Calculations on ordered In₀.₈₇₅Al₀.₁₂₅P₀.₃₇₅Sb₀.₆₂₅ in P3m1 (under biaxial strain of +2.4% in the (0001) plane, other dimensions fixed) with vdW-DF2 yield a theoretical band gap of 0.00 eV.

With HSE06@PBE, we obtain for ordered Ge₀.₅Si₀.₅O₂ in C2 a theoretical band gap of 5.87 eV.

Calculations on TiPbBa₂O₆ in Fm3̄m with HSE06 yield a theoretical band gap of 3.00 eV.

Calculations on BiSbSeTe₂ in Cm (under biaxial strain of +2% in the (001) plane, other dimensions fixed) with r2SCAN0 yield a theoretical band gap of 1.28 eV.

With HSE06, we obtain for a 2D form of ordered Zr₀.₅Ti₀.₅SnSe₄ (using the ZrTiSn₂S₈ cell parameters) a theoretical band gap of 0.85 eV.

With r2SCAN, we obtain for LiBaTeF in P4/nmm a theoretical band gap of 3.06 eV.

Calculations on ordered Si₀.₅Ge₂.₅Sb₄ in Pm with r2SCAN+D3(BJ) yield a theoretical band gap of 0.00 eV.

With PBE, we obtain for MnAu2Al in Fm-3m a theoretical band gap of 0.00 eV.

Calculations on ordered HfTa₀.₅Nb₀.₅C₂ in C2/m (+3.38% [010]/[100] shear strain) with r2SCAN yield a theoretical band gap of 0.00 eV.

Calculations on CdSe in P63/mmc with revPBE+D3(BJ) (remark: doubtful: the gap is so narrow that the bands may be crossed or inverted) yield a theoretical band gap of 0.10 eV. When CdSe (P63mc) is measured, the band gap is 1.8 eV (0 K).

Calculations on Fe₂In₂CSe in P4mm (under biaxial strain of +1.6% in the (001) plane, other dimensions fixed) with PBEsol yield a theoretical band gap of 0.00 eV.

With B3LYP, we obtain for ordered Sn₀.₅Ge₀.₅Se₀.₇₅Te₀.₂₅ in P4/mmm a theoretical band gap of 0.00 eV.

Calculations on SnSrO₃ in Imma ((001) in-plane biaxial strain of +1.5%) with PBE yield a theoretical band gap of 1.49 eV. Experimentally, unstrained SnSrO3 (Pnma) has a band gap of 3.9 eV (powder, 295 K, UV-Vis-NIR reflectance).

Calculations on NaCs₅Se₃ in P6̄2m with PBEsol yield a theoretical band gap of 1.19 eV.

With PBEsol, we obtain for a 2D form of InS a theoretical band gap of 1.64 eV.

Calculations on fluorite ThO₂ with LDA yield a theoretical band gap of 4.39 eV. In the lab, ThO2 (Fm-3m) shows a band gap of 5.75 eV.